Compound; Space group; Case; experiment; Functional; Result
Au₄Al₃; I4/mmm, tetragonal; -; -; HSE; density of states within about 0.4 eV of the Fermi energy 0.162 states/eV per atom
Fe₂CoNi₄; I4/mmm, tetragonal; -; -; r²SCAN; theoretical band-gap energy 0.00 eV
scheelite ScVO₄; -; substitutional Cd on the vanadium site, 1 out of 4; undoped ScVO4 (I41/amd): optical gap = 3.49 eV (77 K, lowest band of the luminescence excitation spectrum); MS-B86bl; "theoretical largest Eg near the Fermi energy 1.452 eV; theoretical ε(lowest unoccupied) − ε(highest occupied) 1.452 eV"
HfZrTi3N5; I4mm; -; -; optB88-vdW; formation energy per atom -1.93 eV per atom